Computed values

crystal  space group  system  functional  remark  result  experiment
rhombohedral In8P3As5  R3m  neutral O at an interstitial site, 48 atoms per supercell  r2SCAN+D4  -  computed widest gap near the Fermi level 0.386 eV; computed gap between filled and empty levels 0.386 eV  -
monoclinic Mg2Cd3S2Se3  Cm  Cu substitutional on Mg (next to 1 S and 3 Se), 1 of 6 replaced  HSE06 hybrid DFT  -  computed widest gap near the Fermi level 1.160 eV; computed gap between filled and empty levels 0.755 eV; net spin moment of the cell 1 μB; largest spin moment on one atom 0.485 μB  -
triclinic Cd3Zn4Te7  P1  Bi substitutional on Te (site 3 of 7), 1 of 14 replaced  DFT-LDA  -  computed widest gap near the Fermi level 0.392 eV; computed gap between filled and empty levels 0.000 eV  -
LiYB4H16  P-42m  -  DFT-LDA  -  computed widest gap near the Fermi level 5.250 eV; computed gap between filled and empty levels 5.250 eV  -
rhombohedral CsAcS2  R-3m  -  r2SCAN+D3(BJ)  -  computed widest gap near the Fermi level 3.022 eV; computed gap between filled and empty levels 3.022 eV  -
tetragonal KNbO3  -  -  mBJ  -  computed widest gap near the Fermi level 2.379 eV; computed gap between filled and empty levels 2.379 eV  -
trigonal InSiTe3  P-31m  -  r2SCAN+D4  -  computed widest gap near the Fermi level 0.661 eV; computed gap between filled and empty levels 0.661 eV  -
orthorhombic Ge3Si  Cmcm  neutral Cu at an interstitial site, 32 atoms per supercell  HSE06 hybrid DFT  -  computed widest gap near the Fermi level 0.442 eV; computed gap between filled and empty levels 0.000 eV  -
wolframite-type InNbO4  -  Se substitutional on In, 1 of 4 replaced  r2SCAN+rVV10  -  computed widest gap near the Fermi level 1.840 eV; computed gap between filled and empty levels 0.979 eV  -
InGa7Te4S4  P3m1  -  HSE06+D3(BJ)  -  computed widest gap near the Fermi level 0.329 eV; computed gap between filled and empty levels 0.329 eV  -
rhombohedral GeBi2Te4  R-3m  Ca substitutional on Bi, Ca doping level: 25%  r2SCAN+rVV10  -  computed widest gap near the Fermi level 0.710 eV; computed gap between filled and empty levels 0.000 eV  undoped GeBi2Te4 (R-3m): band gap = 0.2 eV (0 K)
monoclinic Ti3SiO8  P2/m  -  HSE06 hybrid DFT  -  computed widest gap near the Fermi level 3.078 eV; computed gap between filled and empty levels 3.078 eV  -
cubic Cs2SiF6  Fm-3m  Ga substitutional on Si, 1 of 4 replaced  HSE06 hybrid DFT  -  computed widest gap near the Fermi level 8.405 eV; computed gap between filled and empty levels 0.685 eV; net spin moment of the cell 1 μB; largest spin moment on one atom 0.159 μB  -
LiNbO3-type ZnTiO3  R3c  Ag substituting for Zn, 7.14% Ag  HSE06 hybrid DFT  -  computed widest gap near the Fermi level 2.600 eV; computed gap between filled and empty levels 1.228 eV; net spin moment of the cell 1 μB; largest spin moment on one atom 0.480 μB  undoped ZnTiO3 (R-3): band gap = 3.1 eV
BaSe3  Pc  neutral Se vacancy (site 1 of 3), 32-atom cell  GW (G₀W₀@PBEsol)  -  computed widest gap near the Fermi level 1.558 eV; computed gap between filled and empty levels 1.558 eV  undoped BaSe3 (P-421m): band gap = 1.6 eV (powder, optical absorption edge)
In2Ga2S3Te3  -  ultrathin sheet  HSE06 hybrid DFT  -  computed widest gap near the Fermi level 0.811 eV; computed gap between filled and empty levels 0.811 eV  -
Ga2Te5  -  sheet  r2SCAN+D4  -  computed widest gap near the Fermi level 1.145 eV; computed gap between filled and empty levels 1.145 eV  -
tetragonal CdAs2  I4122  Mo substitutional on Cd, 1 of 16 replaced  DD-PBE0  doubtful: the run may have ended in a false, metastable or unconverged electronic or spin state  computed widest gap near the Fermi level 0.593 eV; computed gap between filled and empty levels 0.593 eV; net spin moment of the cell 2 μB; largest spin moment on one atom 1.775 μB  undoped CdAs2 (I4122): band gap = 1.0 eV (approximate value, crystalline)
Ga2TeS  -  sheet  HISS  -  computed widest gap near the Fermi level 2.416 eV; computed gap between filled and empty levels 2.416 eV  -
tetragonal Li2ClBr  P-4m2  neutral Br vacancy, 32 atoms per supercell  HSE06 hybrid DFT  -  computed widest gap near the Fermi level 3.963 eV; computed gap between filled and empty levels 1.355 eV; net spin moment of the cell 1 μB; largest spin moment on one atom 0.013 μB  -
Ba2Bi2Se5  P-3m1  neutral Se vacancy (next to 3 Bi), 36-atom cell  HSE06+D3(BJ)  -  computed widest gap near the Fermi level 0.711 eV; computed gap between filled and empty levels 0.711 eV  -
monoclinic Cd2ZnTe3  Cc  -  r2SCAN+D4  -  computed widest gap near the Fermi level 1.361 eV; computed gap between filled and empty levels 1.361 eV  -
scheelite ScVO4  -  neutral O vacancy, 24 atoms per supercell  PBEsol0  doubtful  computed widest gap near the Fermi level 3.161 eV  undoped ScVO4 (I41/amd): optical gap = 3.49 eV (77 K, lowest band of the luminescence excitation spectrum)
NaAgC2N2  R-3m  -  PBE0-1/3  -  computed widest gap near the Fermi level 5.133 eV; computed gap between filled and empty levels 5.133 eV  -